DFT results

Measurements on Fe3Al (Fm-3m) find an ordered moment of 1.46 μB (D03, for Fe, 298 K, A site, neutron diffraction). LDA (VWN) gives Fe₃Al in Fm3̄m, No. 225 a density of states within about 0.4 eV of the Fermi level of 1.105 states/eV per atom, a spin polarisation near the Fermi level of -25.78 % and a largest spin moment on one atom of 2.392 μB.
DFT-r2SCAN predicts that a (101̄0)-oriented surface of CsMnBr₃ in P6₃/mmc, No. 194 (19.6 Å thick film) (remark: not the ground state) has an ionization potential of 5.02 eV.
r²SCAN+rVV10+SOC gives In substituting for Ta (11-fold site) in Ta5Si3 in Fmmm (1 in 20) (remark: doubtful: it includes the strain energy of another functional's geometry) a substitution energy of 3.06 eV.
HSE06+D3(BJ) gives a two-dimensional structure of Re₂SSeTe₂ in P1̄, No. 2 (1-layer slab) an electron affinity of 3.77 eV.
DFT-r2SCAN gives the (11-20) surface of Co3Cu2Al2 in R3m (5.2 Å film) a density of states within about 0.2 eV of the Fermi level of 0.536 states/eV per atom, a spin polarisation near the Fermi level of -29.99 % and a largest spin moment on one atom of 2.091 μB.
In experiments on Ti2Sn (P63/mmc), the volume is 17.81 Å³/atom (diffraction). r²SCAN+SOC predicts that Ti₂Sn in I4/mmm, No. 139 has a volume of 18.2 Å³/atom.
DFT-r2SCAN predicts that Pb substituting for Sb in AgCuSb in P4/nmm (1 in 8) has a substitution energy of 0.24 eV.
SevenNet-l3i5 (machine-learned potential) predicts that Pt_Ag in Sc₂AgAl₂ in P4/mbm, No. 127 (1 of 6 replaced) has a substitution energy of -2.03 eV.
HSE03 gives a (100)-oriented surface of Sc₅GeTe₄ in I4/m, No. 87 (18.2 Å thick film) a calculated band gap of 0.00 eV.
DFT-PBEsol predicts that a (100)-oriented surface of WCo₂Ni in I4/mmm, No. 139 (3.6 Å thick film) has a calculated band gap of 0.00 eV.
DFT-PBEsol predicts that a (001)-oriented surface of ZrCoGe in Pnma, No. 62 (14.3 Å thick film) has a work function of 3.57 eV.
DFT-PBEsol predicts that the (110) surface of Nb4WMo5 in P4/mmm (4.5 Å film) has a calculated band gap of 0.00 eV.
DFT-r2SCAN gives Pt₅GaBi in P4/mmm, No. 123 a lattice constant a of 3.969 Å and a lattice constant c of 7.758 Å.
DFT-HSE06 predicts that a (001)-oriented surface of filled β-Mn-type Mo₃Pd₂N (10.2 Å thick film) (remark: doubtful: it includes the strain energy of another functional's geometry) has a surface energy of 2.69 J/m2.
DFT-PBEsol predicts that InAlPSb in Cm has a formation energy of -0.15 eV/atom.
DFT (LDA) predicts that a (110)-oriented surface of V₄W₃Mn in P4/mmm, No. 123 (8.5 Å thick film) has a work function of 4.59 eV.